{"formula": "C13H11N3O2S", "sg": "No. 2", "xc": "r2SCAN+rVV10", "energy above hull [meV/atom]": 292, "cohesive energy [eV/atom]": 5.03, "density [g/cm³]": 1.54}
{"formula": "Ca5SnS6", "sg": "No. 12", "xc": "r²SCAN", "formation energy [eV/atom]": -2.1}
{"formula": "Ti3SeBr4Cl3", "sg": "P3", "xc": "r2SCAN+U+rVV10", "effective density of valence states at 300 K [per cm³]": 4e+20, "distance to the next valence band of its spin [eV]": 0.01, "distance to the valence top of the other spin [eV]": 1.08}
{"formula": "perovskite KCuF3", "sg": "No. 140", "xc": "r2SCAN+U", "quadrupole coupling size (Cu) [MHz]": 116, "highest NQR line (Cu) [MHz]": 61.0}
{"formula": "Cs3RbTl2F6", "sg": "No. 12", "xc": "r²SCAN", "r2SCAN gap without the coupling [eV]": 4.35}
{"formula": "PtCrGeO6", "sg": "P42nm", "xc": "r²SCAN", "quadrupole coupling size (Ge) [MHz]": 12.0, "highest NQR line (Ge) [MHz]": 1.85}
{"formula": "MnTiN2", "sg": "No. 141", "xc": "r²SCAN", "electrons per atom (filled shells, Mn 3d)": 5.3, "band centre from the Fermi level (filled shells, Mn 3d) [eV]": -3.65, "electrons per atom (filled shells, Ti 3d)": 2.3, "band centre from the Fermi level (filled shells, Ti 3d) [eV]": -4.39, "electrons per atom (filled shells, N 2p)": 4.3, "band centre from the Fermi level (filled shells, N 2p) [eV]": -5.17}
{"formula": "SrAl2O4", "sg": "No. 5", "xc": "r2SCAN shifted to the HSE06 gap", "refractive index at long wavelengths": 1.63, "electronic permittivity": 2.65, "refractive index at 589 nm": 1.64, "birefringence at long wavelengths": 0.017, "birefringence at 589 nm": 0.017, "Abbe number": 60, "expt.": "SrAl2O4 (P21): refractive index = 1.649 (at 589 nm, least principal value)"}
{"formula": "Na2SrThF8", "sg": "I-4m2", "xc": "r2SCAN shifted to the HSE06 gap", "refractive index at long wavelengths": 1.46, "electronic permittivity": 2.14, "refractive index at 589 nm": 1.47, "birefringence at long wavelengths": 0.005, "birefringence at 589 nm": 0.005, "Abbe number": 93}
{"formula": "Hf2Cu2In", "sg": "No. 127", "xc": "r²SCAN", "mean Bader basin volume (Hf) [Å³]": 15.1, "mean Bader basin volume (Cu) [Å³]": 17.4, "mean Bader basin volume (In) [Å³]": 22.4}
{"formula": "HfTiAg2", "sg": "P4mm", "xc": "r²SCAN", "plasma frequency [eV]": 3.48, "rms Fermi velocity [×10⁵ m/s]": 3.76, "resistivity times mean free path [×10⁻¹⁶ Ω m²]": 16.4, "lowest plasma frequency [eV]": 3.01, "highest plasma frequency [eV]": 3.69, "resistivity times mean free path along best axis [×10⁻¹⁶ Ω m²]": 14.6}
{"formula": "TaCoGa5", "sg": "No. 123", "xc": "r²SCAN", "elastic constant (C11) [GPa]": 201, "elastic constant (C12) [GPa]": 92.2, "elastic constant (C13) [GPa]": 105, "elastic constant (C33) [GPa]": 231, "elastic constant (C44) [GPa]": 56.4, "elastic constant (C66) [GPa]": 42.4}
{"formula": "(CNS3Br)(AsF6)", "sg": "No. 2", "xc": "r2SCAN+rVV10", "volume [Å³/atom]": 17, "expt.": "volume = 17.51 Å³/atom (198 K, diffraction)"}
{"formula": "Sr4BiAt5", "sg": "No. 12", "xc": "r2SCAN+rVV10", "energy above hull [meV/atom]": 0.0, "density [g/cm³]": 5.81, "formation energy with spin-orbit coupling [eV/atom]": -1.448}
{"formula": "Sc4Ir3Al16", "sg": "No. 123", "xc": "r²SCAN", "permittivity at 633 nm (ε1)": 1.0, "permittivity at 633 nm (ε2)": 25}
{"formula": "Cu3In", "sg": "No. 59", "xc": "r²SCAN", "mean Bader basin volume (Cu) [Å³]": 12.9, "mean Bader basin volume (In) [Å³]": 16.6}
{"formula": "PdP2O6", "sg": "No. 15", "xc": "r2SCAN shifted to the HSE06 gap", "refractive index at long wavelengths": 1.69, "electronic permittivity": 2.86, "refractive index at 589 nm": 1.71, "birefringence at long wavelengths": 0.140, "birefringence at 589 nm": 0.158, "Abbe number": 40}
{"formula": "Y2Ni2Ga", "sg": "No. 65", "xc": "r²SCAN", "electrons per atom (filled shells, Y 4d)": 2.1, "band centre from the Fermi level (filled shells, Y 4d) [eV]": -2.27, "electrons per atom (filled shells, Ni 3d)": 8.9, "band centre from the Fermi level (filled shells, Ni 3d) [eV]": -1.93, "electrons per atom (filled shells, Ga 4s)": 1.2, "band centre from the Fermi level (filled shells, Ga 4s) [eV]": -6.33}
{"formula": "Sc4AsP2Se", "sg": "No. 10", "xc": "r²SCAN", "states at the Fermi level [per eV per atom]": 0.23}
{"formula": "Mg2MnTaN4", "sg": "No. 10", "xc": "r²SCAN", "sizes of spin moments (with spin-orbit coupling, Mn) [μB]": 3.27, "net spin moment (with spin-orbit coupling) [μB per formula unit]": 3.83}
{"formula": "CsCmTe2", "sg": "No. 194", "xc": "r2SCAN+rVV10 shifted to the HSE06 gap", "refractive index at long wavelengths": 2.53, "electronic permittivity": 6.38, "refractive index at 589 nm": 2.92, "birefringence at long wavelengths": 0.152, "birefringence at 589 nm": 0.434, "onset of direct absorption at 1 per μm [eV]": 2.15}
{"formula": "Zr5Ni2Ir", "sg": "No. 140", "xc": "r²SCAN", "width of hyperbolic range [eV]": 0.00, "mean interband ε2 from 800 to 2500 nm": 56}
{"formula": "Sn5Te4Se", "sg": "No. 139", "xc": "r2SCAN+rVV10", "volume [Å³/atom]": 31}
{"formula": "La2OsPtP2O2", "sg": "No. 115", "xc": "HSE", "calculated band gap with spin-orbit coupling [eV]": 0.00}